When Ag3AsO4 in I-42m is calculated with HSE06, the calculated energy band gap is 1.3 eV. In the lab, Ag3AsO4 (P-43n) shows a band gap of 1.6 eV (powder). We ran HSE06 on hexagonal Ag1 Cu1 Ga2 O4 in #187 and found that its volume per atom is 12 Å3/atom.